Computed values

EAM (force field) run on D022 TiAl3 (space group I4/mmm), +0.75% biaxial strain in the (001) plane (remark: doubtful: it relaxed to a cell whose proportions differ from the given one's by over 8%; without LO-TO splitting) finished: highest phonon wavenumber at q = 0 (without LO–TO splitting) = 385 1/cm
SevenNet-0 (machine-learned potential) run on VZrTiN3 (space group I4mm) (remark: without LO-TO splitting) finished: highest phonon wavenumber at q = 0 (without LO–TO splitting) = 481 1/cm
PBEsol run on InP, [111] axis strained uniaxially by -1% (remark: without LO-TO splitting) finished: highest phonon wavenumber at q = 0 (without LO–TO splitting) = 299 1/cm [measured: unstrained InP (zinc blende, F-43m): highest zone-centre phonon = 305 cm⁻¹ (single crystal, 300 K, Raman scattering)]
PET-MAD-S 1.6 (machine-learned potential) run on W2RhAl5 (space group P4/mmm) (remark: without LO-TO splitting) finished: highest phonon wavenumber at q = 0 (without LO–TO splitting) = 371 1/cm